CaLa2IrO6 in P21/m by r2SCAN meta-GGA → V/N 15 Å³ per atom
YMgFe2 in P4mm by r2SCAN meta-GGA → V/N 20 Å³ per atom
NaReSiO₆ in R3̄ by r2SCAN meta-GGA → V/N 16 Å³ per atom
LuZrMnB6 in Pmma by r2SCAN meta-GGA → V/N 10 Å³ per atom
K₇Mg₃Os₂Ta₂O₁₂F₉ in P4/nmm by r²SCAN+rVV10 → V/N 12 Å³ per atom
SnSe in P-3m1 by vdW-DF3-opt2 → V/N 30 Å³ per atom [expt.: SnSe (Fm-3m): volume = 27.27 Å³/atom (diffraction)]
TaOsC in P3 by r2SCAN meta-GGA → V/N 12 Å³ per atom
Mg₂O(CN₂) in P6₃/mmc by r²SCAN+rVV10 → V/N 10 Å³ per atom